Calculated properties

Task: estimate the r²SCAN+rVV10 result for Si₃Ge₃N₈ [R3̄m].
Answer: theoretical bandgap energy 3.20 eV

Task: estimate the DFT-r2SCAN result for BaZrO₃ [I4/mcm] (-1.5% biaxial strain in the (001) plane).
Answer: volume 14.6 Å3/atom
Experimentally, unstrained BaZrO3 (Pm-3m) has a volume of 14.73 Å³/atom (diffraction).

Q: What does rev-vdW-DF2 give for Sr₂Ir [Fm3̄m]?
A: The ⟨v_F⟩ is 3.587 10⁵ m/s.

Task: estimate the OFR2 result for Ti₂Ru [P4/mmm].
Answer: enthalpy of formation -0.52 eV per atom

Task: estimate the vdW-DF-cx result for Ag2CdI4 [I-42m] (-2.4% biaxial strain in the (100) plane).
Answer: lowest zone-center optical phonon frequency (negative if imaginary) 27.95 cm⁻¹

Task: estimate the DFT-r2SCAN result for SrCa₄Bi₂O₂ [Pmm2].
Answer: enthalpy of formation -1.97 eV per atom

Q: What does OFR2 give for Mn₅Co [P6̄2m]?
A: The electronic DOS in a window of about ±0.2 eV centered on the Fermi energy is 1.221 states/eV per atom.

Task: estimate the r²SCAN+rVV10 result for wolframite-type GaNbO₄.
Answer: effective mass of electrons 1.07 mₑ